Computed values

With r²SCAN, we obtain for ZrCu2Zn (Fm-3m, no. 225) a highest mode slope of 2.8 cm-1/GPa, a highest mode Gruneisen parameter of 1.70, a least Gruneisen parameter of modes from 50 cm-1 of 1.7 and a bulk modulus of 136 GPa. Calculations on eta-AuSn4 (Ccce, no. 68) with r²SCAN yield a highest mode slope of 5.8 cm-1/GPa, a highest mode Gruneisen parameter of 2.60, a least Gruneisen parameter of modes from 50 cm-1 of 1.6 and a bulk modulus of 61 GPa. Calculations on Pt3Cd (Cmmm, no. 65) with r²SCAN yield a highest mode slope of 2.3 cm-1/GPa, a highest mode Gruneisen parameter of 2.49, a least Gruneisen parameter of modes from 50 cm-1 of 2.0 and a bulk modulus of 213 GPa. With r2SCAN+rVV10, we obtain for Cd2TeSe (I-42d) a highest mode slope of 7.4 cm-1/GPa, a highest mode Gruneisen parameter of 1.92, a least Gruneisen parameter of modes from 50 cm-1 of -1.3 and a bulk modulus of 48 GPa. Calculations on SrAu5 (P6/mmm) with r²SCAN yield a highest mode slope of 5.1 cm-1/GPa, a highest mode Gruneisen parameter of 3.02, a least Gruneisen parameter of modes from 50 cm-1 of 2.1 and a bulk modulus of 101 GPa. Calculations on bixbyite yttrium(III) oxide with r²SCAN yield a highest mode slope of 5.3 cm-1/GPa, a highest mode Gruneisen parameter of 1.33, a least Gruneisen parameter of modes from 50 cm-1 of -0.9 and a bulk modulus of 149 GPa. When Y2O3 (Ia-3) is measured, the bulk modulus is 145 GPa. With r2SCAN+rVV10, we obtain for BaSeF (C2/m, no. 12) a highest mode slope of 3.6 cm-1/GPa, a highest mode Gruneisen parameter of 0.58, a least Gruneisen parameter of modes from 50 cm-1 of 0.2 and a bulk modulus of 46 GPa. With r²SCAN, we obtain for LaScSi (I4/mmm) a highest mode slope of 6.3 cm-1/GPa, a highest mode Gruneisen parameter of 1.60, a least Gruneisen parameter of modes from 50 cm-1 of 0.6 and a bulk modulus of 65 GPa. Calculations on Sm(SeO3)Cl (Pnma, no. 62) with r²SCAN yield a highest mode slope of 2.2 cm-1/GPa, a highest mode Gruneisen parameter of 0.07, a least Gruneisen parameter of modes from 50 cm-1 of -3.3 and a bulk modulus of 30 GPa. With r²SCAN, we obtain for La3SbO7 (Cmcm, no. 63) a highest mode slope of 5.0 cm-1/GPa, a highest mode Gruneisen parameter of 0.87, a least Gruneisen parameter of modes from 50 cm-1 of 0.1 and a bulk modulus of 124 GPa. Calculations on Bi2Si2O7 (C2/m, no. 12) with r²SCAN yield a highest mode slope of 0.9 cm-1/GPa, a highest mode Gruneisen parameter of 0.09, a least Gruneisen parameter of modes from 50 cm-1 of -3.2 and a bulk modulus of 96 GPa. Calculations on Co3(C2O4)(SeO3)2 (C2/m) with r2SCAN+U yield a highest mode slope of 4.2 cm-1/GPa, a highest mode Gruneisen parameter of 0.17, a least Gruneisen parameter of modes from 50 cm-1 of -1.8 and a bulk modulus of 67 GPa. Calculations on Be2Sn2As3P (C2, no. 5) with r²SCAN yield a highest mode slope of 13.8 cm-1/GPa, a highest mode Gruneisen parameter of 1.80, a least Gruneisen parameter of modes from 50 cm-1 of -0.6 and a bulk modulus of 71 GPa. With r²SCAN, we obtain for CsCl-type CaPd (Pm-3m, no. 221) a highest mode slope of 5.0 cm-1/GPa, a highest mode Gruneisen parameter of 2.00, a least Gruneisen parameter of modes from 50 cm-1 of 2.0 and a bulk modulus of 61 GPa. With r²SCAN, we obtain for RbTmO2 (R-3m, no. 166) a highest mode slope of 5.1 cm-1/GPa, a highest mode Gruneisen parameter of 0.97, a least Gruneisen parameter of modes from 50 cm-1 of 0.94 and a bulk modulus of 94 GPa. With r²SCAN, we obtain for YSiO (R-3m, no. 166) a highest mode slope of 4.2 cm-1/GPa, a highest mode Gruneisen parameter of 1.04, a least Gruneisen parameter of modes from 50 cm-1 of 0.7 and a bulk modulus of 113 GPa. Calculations on 3R-tantalum disulphide with r2SCAN+rVV10 yield a highest mode slope of 5.0 cm-1/GPa, a highest mode Gruneisen parameter of 0.47, a least Gruneisen parameter of modes from 50 cm-1 of 0.18 and a bulk modulus of 38 GPa. With r²SCAN, we obtain for Sc6WO12 (R-3, no. 148) a highest mode slope of 4.3 cm-1/GPa, a highest mode Gruneisen parameter of 0.94, a least Gruneisen parameter of modes from 50 cm-1 of 0.6 and a bulk modulus of 181 GPa. With r²SCAN, we obtain for Fe4Al (I4/m, no. 87) a highest mode slope of 3.5 cm-1/GPa, a highest mode Gruneisen parameter of 1.48, a least Gruneisen parameter of modes from 50 cm-1 of 1.48 and a bulk modulus of 151 GPa. Calculations on defect chalcopyrite zinc aluminum telluride with r2SCAN+rVV10 yield a highest mode slope of 7.7 cm-1/GPa, a highest mode Gruneisen parameter of 0.88, a least Gruneisen parameter of modes from 50 cm-1 of -0.1 and a bulk modulus of 37 GPa. With r2SCAN+U, we obtain for Ag6MnF12 (R-3, no. 148) a highest mode slope of 2.8 cm-1/GPa, a highest mode Gruneisen parameter of 0.32, a least Gruneisen parameter of modes from 50 cm-1 of -0.66 and a bulk modulus of 64 GPa. Calculations on Hf3TiO8 (I-42m, no. 121) with r²SCAN yield a highest mode slope of 2.2 cm-1/GPa, a highest mode Gruneisen parameter of 0.62, a least Gruneisen parameter of modes from 50 cm-1 of 0.2 and a bulk modulus of 208 GPa. With r²SCAN, we obtain for Ti5CN4 (R-3m, no. 166) a highest mode slope of 3.0 cm-1/GPa, a highest mode Gruneisen parameter of 1.30, a least Gruneisen parameter of modes from 50 cm-1 of 1.28 and a bulk modulus of 289 GPa. With r2SCAN+rVV10, we obtain for Hg3CdTe4 (P-43m, no. 215) a highest mode slope of 6.8 cm-1/GPa, a highest mode Gruneisen parameter of 2.00, a least Gruneisen parameter of modes from 50 cm-1 of 1.5 and a bulk modulus of 43 GPa. Calculations on Ni2Zn3Ge (Fd-3m, no. 227) with r²SCAN yield a highest mode slope of 4.2 cm-1/GPa, a highest mode Gruneisen parameter of 1.93, a least Gruneisen parameter of modes from 50 cm-1 of 1.0 and a bulk modulus of 140 GPa. With r²SCAN, we obtain for strontium hafnium oxide (Imma, no. 74) a highest mode slope of 5.8 cm-1/GPa, a highest mode Gruneisen parameter of 1.18, a least Gruneisen parameter of modes from 50 cm-1 of 0.03 and a bulk modulus of 167 GPa. Calculations on BaSrTa2O7 (Immm, no. 71) with r²SCAN yield a highest mode slope of 4.7 cm-1/GPa, a highest mode Gruneisen parameter of 0.66, a least Gruneisen parameter of modes from 50 cm-1 of 0.15 and a bulk modulus of 122 GPa. Calculations on La2Bi2Ti3O12 (Fmm2, no. 42) with r²SCAN yield a highest mode slope of 5.6 cm-1/GPa, a highest mode Gruneisen parameter of 0.65 and a bulk modulus of 97 GPa. Calculations on Ca3Ga4O9 (Cmm2, no. 35) with r²SCAN yield a highest mode slope of 6.6 cm-1/GPa, a highest mode Gruneisen parameter of 0.87, a least Gruneisen parameter of modes from 50 cm-1 of -0.8 and a bulk modulus of 103 GPa. With r²SCAN, we obtain for AlB2-type TiB2 (P6/mmm) a highest mode slope of 4.2 cm-1/GPa, a highest mode Gruneisen parameter of 1.23, a least Gruneisen parameter of modes from 50 cm-1 of 0.92 and a bulk modulus of 258 GPa. Experimentally, TiB2 (P6/mmm) has a bulk modulus of 260 GPa (powder, high-pressure X-ray diffraction). Calculations on CaGe3 (I4/mmm) with r²SCAN (remark: In frozen waves, with the same functional and other k-points, the mode nearest to the one at 25 cm⁻¹ lies at 45, so that frequency is doubtful) yield a highest mode slope of 6.5 cm-1/GPa, a highest mode Gruneisen parameter of 1.56, a least Gruneisen parameter of modes from 50 cm-1 of -1.2 and a bulk modulus of 54 GPa. Calculations on TiTa2O6 (P4_2/mnm, no. 136) with r2SCAN+U yield a highest mode slope of 2.8 cm-1/GPa, a highest mode Gruneisen parameter of 0.67, a least Gruneisen parameter of modes from 50 cm-1 of -5.4 and a bulk modulus of 199 GPa.